Computed values

compound; space group; system; functional; remark; result; experiment
Sn4S6SeTe; Cm, no. 8; neutral V_S (site 4 of 4), supercell of 24 atoms; HSE06; -; "computed widest gap near the Fermi level 0.639 eV; computed gap between filled and empty levels 0.639 eV"; -
zinc oxide; Pbca, no. 61; neutral Zn_i, supercell of 32 atoms; revM06; -; "computed widest gap near the Fermi level 3.079 eV; computed gap between filled and empty levels 3.079 eV"; undoped ZnO (wurtzite, P63mc): band gap = 3.2 eV
Li2CoCrO4; P2/m; -; HSEsol; -; "computed widest gap near the Fermi level 3.550 eV; computed gap between filled and empty levels 3.550 eV; largest spin moment on one atom 2.536 μB"; -
chalcopyrite zinc tin phosphide; I-42d, no. 122; Mo_Sn, 1/10 substitution; SCAN0; doubtful: a hybrid seldom loses a moment, so this one has probably kept a false state from its start; "computed widest gap near the Fermi level 1.810 eV; computed gap between filled and empty levels 1.810 eV; net spin moment of the cell 0.000 μB; largest spin moment on one atom 0.001 μB"; undoped ZnSnP2 (I-42d): band gap = 1.66 eV
Y2Sc3InN6; Pmm2, no. 25; neutral Sc_i, supercell of 24 atoms; HSE06; -; "computed widest gap near the Fermi level 0.624 eV; computed gap between filled and empty levels 0.000 eV"; -
lithium sulfate; Cmcm, no. 63; -; mBEEF; -; "computed widest gap near the Fermi level 7.337 eV; computed gap between filled and empty levels 7.337 eV"; -
BaYCuTe3; Cmcm; As substituting for Te (6-fold site), 1 in 18; WC; -; "computed widest gap near the Fermi level 0.493 eV; computed gap between filled and empty levels 0.000 eV"; -
chalcopyrite magnesium silicon phosphide; -; Sr_Mg, 1/10 substitution; DD-RSH-CAM; -; "computed widest gap near the Fermi level 2.027 eV; computed gap between filled and empty levels 2.027 eV"; undoped MgSiP2 (chalcopyrite, I-42d): band gap = 2.34 eV (UV-vis-NIR transmittance)
Ga2Al3AsSb4; P1, no. 1; Pb_Al (site 2 of 3), 1/12 substitution; SG4; -; "computed widest gap near the Fermi level 0.271 eV; computed gap between filled and empty levels 0.000 eV"; -
Cd4ZnSeTe4; I-4m2, no. 119; Al_Cd (next to 4 Te), 1/20 substitution; r2SCAN; -; "computed widest gap near the Fermi level 1.089 eV; computed gap between filled and empty levels 0.000 eV"; -
SrZnB2O5; C2, no. 5; neutral H_i, supercell of 27 atoms; TPSS; -; "computed widest gap near the Fermi level 2.902 eV; computed gap between filled and empty levels 0.000 eV"; -
K2Ag2TiSe4; C222; neutral Ti-on-Ag antisite (site 2 of 2), 36-atom cell; HSE06; doubtful; computed widest gap near the Fermi level 1.749 eV; -
Cs2PdH2; I4/mmm; Ba substituting for Cs, 1 in 10; r2SCAN+D3(BJ)+SOC; -; "computed widest gap near the Fermi level 1.561 eV; computed gap between filled and empty levels 0.000 eV"; -
Sr3ScCrO6; R-3c, no. 167; Ba_Sr, Ba doping level: 8.33%; MGGAC; not the ground state; "computed widest gap near the Fermi level 2.701 eV; computed gap between filled and empty levels 2.701 eV"; -
Hf4ZrS8Te2; -; 2D slab; HSEsol+SOC; -; "computed widest gap near the Fermi level 0.626 eV; computed gap between filled and empty levels 0.626 eV"; -
Cd4SSeTe2; I-42m, no. 121; As_S, 1/4 substitution; HSE06; -; "computed widest gap near the Fermi level 1.134 eV; computed gap between filled and empty levels 0.000 eV"; -
InGa6Sb7; Cm, no. 8; -; HSE12; -; "computed widest gap near the Fermi level 0.689 eV; computed gap between filled and empty levels 0.689 eV"; -
NaIn2GaI4; P2/m, no. 10; neutral V_Ga, supercell of 32 atoms; HSE06; -; "computed widest gap near the Fermi level 2.016 eV; computed gap between filled and empty levels 0.000 eV"; -
Ca2Hf2Ge2O9Cl; P1, no. 1; distant pair; HSE06; -; "computed widest gap near the Fermi level 3.228 eV; computed gap between filled and empty levels 3.228 eV"; -
Zr3Pt4Sb4; I-42m, no. 121; neutral V_Sb (8-fold site), supercell of 33 atoms; HSE06; doubtful: the moment doesn't fit the electron count, so bands are partly filled on this k-mesh; "computed widest gap near the Fermi level 0.355 eV; computed gap between filled and empty levels 0.000 eV; net spin moment of the cell 0.501 μB; largest spin moment on one atom 0.053 μB"; -
Zr5S2Se8; C2/m, no. 12; neutral V_Se (site 4 of 4), supercell of 30 atoms; PBEsol0; doubtful: the moment doesn't fit the electron count, so bands are partly filled on this k-mesh; "computed widest gap near the Fermi level 0.638 eV; computed gap between filled and empty levels 0.000 eV; net spin moment of the cell 0.500 μB; largest spin moment on one atom 0.316 μB"; -
KLaTi2O6; P4/mmm, no. 123; -; HSE06; -; "computed widest gap near the Fermi level 3.283 eV; computed gap between filled and empty levels 3.283 eV"; -
W2CrTeO12; P1, no. 1; neutral O_i, supercell of 32 atoms; DD-r2SCANH; -; "computed widest gap near the Fermi level 2.017 eV; computed gap between filled and empty levels 2.017 eV; net spin moment of the cell 2 μB; largest spin moment on one atom 0.904 μB"; -
Mg4SnSiO8; C2/m, no. 12; neutral O_i, supercell of 28 atoms; r2SCAN; -; "computed widest gap near the Fermi level 2.974 eV; computed gap between filled and empty levels 2.974 eV"; -